* hexagonal holmium manganite (P6_3cm): B3LYP (remark: 4f levels left out) calculated minimum direct band gap 2.90 eV; vs measured: optical gap 1.35 eV (powder, absorption edge)
* triclinic niobium(V) bromide (P-1): LAK formation energy per atom -1.01 eV per atom; vs measured: NbBr5 (phase not stated): formation enthalpy -556.4 kJ/mol (298 K)